We ran HSE06 hybrid DFT on the (110) surface of CaIrB [C2/m] (10.9 Å film) and found that its computed electronic band gap is 0.00 eV.
When a (010) slab of Ag2CdSiSSe3 [Cm, #8] (film 12.2 angstroms in thickness) is calculated with DFT-LDA, the computed electronic band gap is 0.85 eV.
When ordered In0.8Al0.2P0.4Sb0.6 [C2, #5] is calculated with HSE12s+SOC, the computed electronic band gap is 0.83 eV.
When a (100) slab of SrCuZnGe2 [P4/nmm, #129] (film 8.6 angstroms in thickness) is calculated with GGA-PBEsol, the computed electronic band gap is 0.00 eV.
We ran SCAN on AuCuIn4 [P4/mmm] and found that its computed electronic band gap is 0.00 eV.
We ran BEEF-vdW on a (10-11) slab of 2H-silver (film 8.8 angstroms in thickness) and found that its computed electronic band gap is 0.00 eV. When bulk Ag (Fm-3m) is measured, the band gap is 0 eV (a metal, no gap).
We ran HSE06 hybrid DFT on a (10-11) slab of WPd4 [R-3m, #166] (film 4.8 angstroms in thickness) and found that its computed electronic band gap is 0.00 eV.
When the (11-20) surface of Sc4Pt3Ga [R-3m] (11.6 Å film) is calculated with HSE06 hybrid DFT, the computed electronic band gap is 0.00 eV.
When a (010) slab of MnFe2Ga [Immm, #71] (film 8.0 angstroms in thickness) is calculated with DFT-LDA, the computed electronic band gap is 0.00 eV.
We ran HSE06 hybrid DFT on a (10-10) slab of Mo2CoNi2Si4 [P-3m1, #164] (film 6.5 angstroms in thickness) and found that its computed electronic band gap is 0.00 eV.
When a (11-20) slab of UHg2 [P6/mmm, #191] (film 10.1 angstroms in thickness) is calculated with HSEsol, the computed electronic band gap is 0.00 eV.
When a (100) slab of ordered Cd0.2Zn0.8O [I-4, #82] (film 7.3 angstroms in thickness) is calculated with r2SCAN meta-GGA, the computed electronic band gap is 1.24 eV.
We ran HSE06 hybrid DFT on ordered Zn0.25Cd0.25Hg0.5Te [Cm, #8] and found that its computed electronic band gap is 0.72 eV.
We ran HSE06 hybrid DFT on a (110) slab of magnesium peroxide [Pa-3, #205] (film 5.1 angstroms in thickness) and found that its computed electronic band gap is 3.84 eV. As measured, MgO2 (Pa-3) has an optical gap of 4.41 eV (nanostructure, UV-Vis absorption).
We ran SG4 on a (100) slab of Ba2GaSe [Cmcm, #63] (film 9.4 angstroms in thickness) and found that its computed electronic band gap is 0.00 eV.
We ran HSEsol on a sheet of MnSn2O2Cl2 [C2/m, #12] (2-layer) (remark: not the ground state) and found that its computed electronic band gap is 2.79 eV.